First-principles data

Br₃Cl₃Ir₂ [Pm] by PBE+D3(BJ) => computed widest gap near the Fermi level 1.190 eV, computed gap between filled and empty levels 1.190 eV
wurtzite MgS [P63mc] by HSE06@PBE => computed widest gap near the Fermi level 4.492 eV, computed gap between filled and empty levels 4.492 eV
WMoS4, V substituting for Mo in a sheet, under +2% of biaxial strain in its plane, 25% V by SCAN (remark: doubtful: the moment doesn't fit the electron count, so bands are partly filled on this k-mesh) => computed widest gap near the Fermi level 0.904 eV, computed gap between filled and empty levels 0.000 eV
MgS₆Zn₅ [Cm], neutral Va_S (site 4 of 6), 36-atom cell by DFT-r2SCAN => computed widest gap near the Fermi level 2.600 eV, computed gap between filled and empty levels 2.600 eV
BaO₃Zr [I4/mcm] by DFT (LDA) => computed widest gap near the Fermi level 3.089 eV, computed gap between filled and empty levels 3.089 eV; vs observed: BaO3Zr (cubic perovskite, Pm-3m): band gap = 5.3 eV
InO₃Y [R32] by HSE06@PBE => computed widest gap near the Fermi level 4.148 eV, computed gap between filled and empty levels 4.148 eV; vs observed: InO3Y (P63cm): band gap = 3.8 eV (powder, diffuse reflectance edge)
AlPO4 [I-4], neutral Al-on-P antisite, under -1.5% of biaxial strain in the (001) plane, 48-atom cell by DFT-HSE06 => computed widest gap near the Fermi level 5.146 eV, computed gap between filled and empty levels 2.019 eV, net spin moment of the cell 2 μB, largest spin moment on one atom 0.403 μB; vs observed: undoped AlPO4 (phase not stated): optical gap = 8.1 eV
Cd₄S₃Se₂Zn [R3m], Al_Cd (site 2 of 4), 8.33% Al by PBEsol+U => computed widest gap near the Fermi level 0.321 eV, computed gap between filled and empty levels 0.000 eV
HfO₈Si₂Ti [I4̄m2], neutral Hf_Si (site 2 of 2), 36-atom cell by AM05 => computed widest gap near the Fermi level 2.378 eV, computed gap between filled and empty levels 2.378 eV
HfS₄Sn [P3m1], neutral Va_Sn, 24-atom cell by PBE0 => computed widest gap near the Fermi level 2.365 eV, computed gap between filled and empty levels 2.365 eV
AgBr₂Cu [R3m] by DFT-PBE => computed widest gap near the Fermi level 0.383 eV, computed gap between filled and empty levels 0.383 eV
2H-AlP, neutral P_Al, 36-atom cell by DFT-HSE06 => computed widest gap near the Fermi level 1.045 eV, computed gap between filled and empty levels 0.921 eV; vs observed: undoped AlP (zincblende, F-43m): band gap = 2.45 eV (298 K, indirect)